{"formula": "Li2TaNbO6", "sg": "R-3", "xc": "DFT (LDA)", "remark": "doubtful", "hole mass (harmonic mean over directions) [m_e]": 1.633}
{"formula": "WO3", "sg": "P4/nmm", "xc": "DFT-PBEsol", "volume [Å³ per atom]": 14, "measured": "volume 13.83 Å³/atom (diffraction)"}
{"formula": "21R-SiC", "xc": "r2SCAN+rVV10", "remark": "doubtful: it includes the strain energy of another functional's geometry", "formation energy [eV per atom]": -0.4, "measured": "SiC (phase not stated): formation enthalpy -65.3 kJ/mol (298 K)"}
{"formula": "KNaO", "sg": "F-43m", "case": "at 15 GPa", "xc": "HSE06@PBE", "calculated smallest direct gap [eV]": 4.696}
{"formula": "cubic perovskite BaTiO3", "case": "biaxially strained by +1% in the (001) plane", "xc": "DFT-PBE", "electron effective mass [electron masses]": 0.62, "measured": "unstrained BaTiO3 (phase not stated): electron mass 10 m_e (smallest effective mass, slightly oxygen-deficient)"}
{"formula": "Ti7TaSiC3", "sg": "Cm", "xc": "RPBE", "density of states within about 0.4 eV of the Fermi level [states/eV per atom]": 0.703}
{"formula": "ordered GaTe0.5Se0.5", "sg": "P-6m2", "case": "5% unlike-species pairs, P-6m2 ordering", "xc": "PBE+D3(BJ)", "formation energy [eV per atom]": -0.4}
{"formula": "TiMoN2", "sg": "P63/mmc", "case": "+1% biaxial strain in the (0001) plane", "xc": "PET-OMAD-S (machine-learned potential)", "volume [Å³ per atom]": 10}
{"formula": "CaMgFeH6", "sg": "F-43m", "case": "biaxially strained by -1.5% in the (110) plane", "xc": "DFT-PBEsol", "lowest optical phonon at the zone centre (negative if imaginary) [cm⁻¹]": 178.0}
{"formula": "FeCo2Sn3", "sg": "Cmmm", "xc": "DFT-PBEsol", "magnetic moment [μB per atom]": 0.3}
{"formula": "Pb3HfSn2O9", "sg": "P4/mmm", "xc": "DFT-PBEsol", "hole mass (harmonic mean over directions) [m_e]": 1.654}
{"formula": "HfSnO4", "case": "two-dimensional crystal", "xc": "revPBE", "electron affinity [eV]": 5.3}
{"formula": "ordered Ga1.5Al0.5O3", "sg": "Cm", "case": "[100]–[010] shear strain: +2.25%", "xc": "DFT-PBEsol", "remark": "doubtful: the differences between the cells may be largely numerical noise or rounding", "hole mass (harmonic mean over directions) [m_e]": 3.229}
{"formula": "Mn6TeSe5", "sg": "R32", "xc": "MACE-MPA-0 (machine-learned potential)", "formation energy [eV per atom]": -0.4}
{"formula": "zinc-blende Si0.5Ge0.5", "case": "biaxially strained by +0.75% in the (001) plane", "xc": "GFN1-xTB (tight binding)", "energy relative to the unstrained cell [meV/atom]": 0.916, "mean in-plane stress, positive in tension [GPa]": 0.834}
{"formula": "ZrMoN2", "sg": "P-6m2", "xc": "optB88-vdW", "volume [Å³ per atom]": 13}
{"formula": "ZrNiAuIn", "sg": "P4mm", "xc": "DFT-PBE", "density of states within about 0.2 eV of the Fermi level [states/eV per atom]": 0.436, "mean Fermi velocity [10⁵ m/s]": 5.430}
{"formula": "rock-salt CdTe", "xc": "r2SCAN+rVV10", "calculated band gap [eV]": 0.0, "measured": "CdTe (F-43m): band gap 1.56 eV (0 K)"}
{"formula": "MgCd2O3", "sg": "P3m1", "case": "at 16 GPa", "xc": "DFT-PBE", "volume [Å³ per atom]": 14}
{"formula": "Mg4TiN4", "sg": "P-43m", "xc": "DFT-PBEsol", "static dielectric constant": 15}
{"formula": "ZrCuPb2", "sg": "P4/nmm", "xc": "DFT-PBE", "density of states within about 0.2 eV of the Fermi level [states/eV per atom]": 0.512}
{"formula": "CdI2-type SnSe2", "case": "biaxially strained by -1.2% in the (0001) plane", "xc": "GW (G0W0@PBE)", "calculated smallest direct gap [eV]": 1.684, "measured": "unstrained SnSe2 (CdI2 type, P-3m1): smallest direct gap 1.62 eV (single crystal, 300 K, forbidden direct transitions, optical absorption edge)"}
{"formula": "ordered Mg0.4Zn0.6O", "sg": "R-3m", "case": "under 3 GPa", "xc": "DFT (LDA)", "hole mass (harmonic mean over directions) [m_e]": 1.199}
{"formula": "Ag3CuCo2Sn2", "sg": "Amm2", "case": "uniaxial ε_[100] = +3%, ε⊥ = 0", "xc": "DFT-PBEsol", "mean distance to the nearest neighbour [Å]": 2.649, "shortest distance from Co to its first shell of neighbours [Å]": 2.377, "longest distance from Co to its first shell of neighbours [Å]": 2.932}